CsRbAg2SSe (Amm2) was studied in GGA-PBEsol, where its atomic volume equals 35.9 Å³/atom. Experiment gives AsTeU (I4/mmm) an ordered moment of 1.59 μB (for U, at liquid helium temperature, by neutron diffraction). AsTeU (I4/mmm) was studied in r²SCAN, where its density of states within about 0.2 eV of the Fermi energy equals 0.928 states/eV per atom, its spin polarization around the Fermi energy equals 79.10 % and its largest local magnetic moment (spin contribution) equals 2.342 μ_B.